Calculated properties

Calculations on Ca<sub>2</sub>ZnTe<sub>2</sub>S (Immm) with BEEF-vdW (remark: without LO-TO splitting) yield a top zone-centre optical mode of 245 cm^-1.

Calculations on GeHfO<sub>3</sub> (P2<sub>1</sub>/m) with GGA-PBEsol (remark: without LO-TO splitting) yield a top zone-centre optical mode of 679 cm^-1.

With GGA-PBEsol, we obtain for BaMnO2 (Cmcm) (on the lattice of BaCuO2) (remark: without LO-TO splitting) a top zone-centre optical mode of 592 cm^-1.

Calculations on the lanthanum iron carbide LaFe<sub>2</sub>C<sub>2</sub> (I4/mmm) (+1.5% biaxial strain in the (001) plane) with GGA-PBEsol (remark: without LO-TO splitting) yield a top zone-centre optical mode of 607 cm^-1.

Calculations on scandium orthoniobate (C2/m) (+0.8% biaxial strain in the (001) plane) with HSE (remark: without LO-TO splitting) yield a top zone-centre optical mode of 883 cm^-1.

With PET-OMat-S+D3(BJ) (machine-learned potential), we obtain for methane (I-43m) (at 0.5 GPa) (remark: without LO-TO splitting) a top zone-centre optical mode of 3094 cm^-1.

With r²SCAN, we obtain for perovskite gadolinium scandium oxide (+3% uniaxial strain along [100], other dimensions held) (remark: without LO-TO splitting) a top zone-centre optical mode of 632 cm^-1. Measurements on unstrained GdScO3 (Pnma) find a highest zone-centre phonon of 669 cm⁻¹ (single crystal, polarized Raman scattering at room temperature).

Calculations on Ba<sub>2</sub>Ag<sub>2</sub>Al intermetallic (Immm) with PET-OMAD-S (machine-learned potential) (remark: without LO-TO splitting) yield a top zone-centre optical mode of 243 cm^-1.

Calculations on C<sub>2</sub>HgN<sub>2</sub>S<sub>2</sub> (C2/m) (at 2 GPa) with optPBE-vdW (remark: without LO-TO splitting) yield a top zone-centre optical mode of 2102 cm^-1. As measured, C2HgN2S2 (C2/m) at ambient pressure has a highest zone-centre phonon of 2112 cm⁻¹ (Raman spectroscopy).

With r²SCAN, we obtain for TiVW intermetallic (I4mm) (remark: without LO-TO splitting) a top zone-centre optical mode of 281 cm^-1.

With HSE03, we obtain for CoNi<sub>5</sub> intermetallic (P4/mmm) (remark: doubtful: this method may have relaxed the cell to another structure than the given one; without LO-TO splitting) a top zone-centre optical mode of 293 cm^-1.

Calculations on CaFe2Si2 (I4/mmm) (+1% uniaxial strain along [100]) with PET-OMat-S (machine-learned potential) (remark: without LO-TO splitting) yield a top zone-centre optical mode of 397 cm^-1.